## strontium stannate [Imma], (011) surface, outermost layer half a layer of O, subsurface Sn, from the bulk band edges
HSE06 results
ionization energy: 8.3 eV
measured: SrSnO3 (Pnma): ionisation energy = 7.923 eV (film, 11 nm, in situ UPS)

## cesium manganese iodide [P6$_3$/mmc], (11$\bar{2}$0) surface, outermost layer half a layer of I, subsurface CsMnI, from the bulk band edges
HSE06 results
ionization energy: 6.4 eV

## K$_3$GeO$_3$(NH$_2$) [P$\bar{1}$], (010) surface, outermost layer K, subsurface H, from the bulk band edges
r2SCAN results
ionization energy: 3.9 eV

## LiSr$_2$NH$_2$ [Pnma], (101) surface, outermost layer SrH, subsurface H, from the bulk band edges
r2SCAN results
ionization energy: 2.8 eV

## Zn$_3$BeO$_4$ [Pmn2$_1$], (010) surface, outermost layer O, subsurface Zn, from the bulk band edges
HSE06 results
ionization energy: 7.5 eV

## EuCuTeF [P4/nmm], (101) surface, ending in Te over CuF, from the bulk band edges
HSE06 results
ionization energy: 4.8 eV

## LaTa$_3$O$_9$ [Pnma], (001) surface, outermost layer 2 Ta, subsurface O, from the bulk band edges
r2SCAN results
ionization energy: 5.9 eV

## Ba$_2$ZnSi$_2$O$_7$ [C2/c], (110) surface, outermost layer O, subsurface O and Si, from the bulk band edges
HSE06 results
ionization energy: 7.6 eV

## Cd4BeSe5 [I-4], (132) surface, ending in Se over Cd4BeSe3, from the bulk band edges
r2SCAN+rVV10 results
ionization energy: 6.0 eV

## Ba$_2$HoInSe$_5$ [Cmc2$_1$], (100) surface, outermost layer half a layer of Ba$_2$HoInSe$_5$, subsurface Ba$_2$HoInSe$_5$, from the bulk band edges
r2SCAN+rVV10 results
remark: 4f levels left out
ionization energy: 5.0 eV

## manganese metasilicate [C2/c], (110) surface, outermost layer O, subsurface Mn, from the bulk band edges
r2SCAN+U results
ionization energy: 6.5 eV

## EuBi2O4Br [P4/mmm], (114) surface, ending in BiO2 over EuBr, from the bulk band edges
r2SCAN results
ionization energy: 5.5 eV

## Si$_2$BAs [I$\bar{4}$2d], (101) surface, outermost layer half a layer of Si, subsurface As, from the bulk band edges
HSE06 results
ionization energy: 5.1 eV

## NiSb2F8 [C2/c], (001) surface, ending in F over F, from the bulk band edges
HSE06 results
ionization energy: 8.6 eV

## TeSeO4 [Cc], (150) surface, ending in Se over O, from the bulk band edges
r2SCAN results
ionization energy: 6.9 eV

## Ti2Pt2GaSb [I-42d], (101) surface, ending in half a plane of Pt over TiSb, Pt and TiGa, from the bulk band edges
HSE06 results
ionization energy: 4.7 eV

## vacancy-ordered double perovskite cesium hexachloroplatinate(IV) [Fm-3m], (110) slab, top layer 2 Cl, then Cs2PtCl2, from the bulk band edges
r2SCAN+rVV10 results
ionization energy: 7.3 eV

## palmierite-type barium orthovanadate, (0001) surface, outermost layer Ba, subsurface 3 O, from the bulk band edges
HSE06 results
ionization energy: 5.4 eV

## Bi$_4$V$_2$O$_{11}$ [Cm], (111) surface, outermost layer half a layer of O, subsurface Bi and Bi, from the bulk band edges
r2SCAN results
ionization energy: 5.7 eV

## Pr(SO$_4$)Cl [P2$_1$/c], (010) surface, outermost layer Pr, subsurface O, from the bulk band edges
r2SCAN results
remark: 4f levels left out
ionization energy: 6.7 eV

## AgCu2PSe4 [I-42m], (101) surface, ending in half a plane of Ag over Se, from the bulk band edges
r2SCAN results
ionization energy: 4.8 eV

## SrMn$_3$(PO$_4$)$_3$ [Imma], (011) surface, outermost layer half a layer of MnO$_4$, subsurface 2 Mn, from the bulk band edges
r2SCAN+U results
ionization energy: 6.0 eV

## Rb2Gd4Cu4S9 [C2/m], (001) surface, ending in RbCuS over S, from the bulk band edges
HSE06 results
ionization energy: 4.5 eV

## ilmenite-type CuVO$_3$ [R$\bar{3}$], (0001) surface, outermost layer Cu, subsurface 3 O, from the bulk band edges
HSE06 results
ionization energy: 5.5 eV

## Ca5Si2O8(CO3) [P21/c], (100) surface, ending in 2 O over Ca, from the bulk band edges
r2SCAN results
ionization energy: 7.4 eV

## InSbS [C2/m], (100) surface, outermost layer S, subsurface Sb, from the bulk band edges
r2SCAN+rVV10 results
ionization energy: 5.1 eV

## ordered SrSe$_{0.5}$S$_{0.5}$ [P4/mmm], (110) surface, outermost layer Sr$_2$SeS, subsurface Sr$_2$SeS, from the bulk band edges
HSE06 results
ionization energy: 5.1 eV

## K4CdCl6 [R-3c], (01-12) surface, ending in half a plane of K over Cl, from the bulk band edges
HSE06 results
ionization energy: 5.9 eV

## 10H-silicon carbide [P3m1], (10$\bar{1}$0) surface, outermost layer SiC (out of Si$_3$C$_3$), subsurface Si$_3$C$_3$, from the bulk band edges
HSE06 results
ionization energy: 6.2 eV
measured: SiC (phase not stated): ionisation energy = 6.5 eV (approximate value)

## Sr$_4$PtZr$_3$O$_{12}$ [P$\bar{1}$], (010) surface, outermost layer O, subsurface O and Sr$_2$PtZrO$_2$, from the bulk band edges
r2SCAN results
ionization energy: 5.5 eV

## Ge(SO3)2 [P21/c], (10-1) surface, ending in O over O and O, from the bulk band edges
r2SCAN results
ionization energy: 8.5 eV

## Mg3SeS2 [Immm], (103) surface, ending in Mg3SeS2 over Mg3SeS2, from the bulk band edges
HSE06 results
ionization energy: 5.6 eV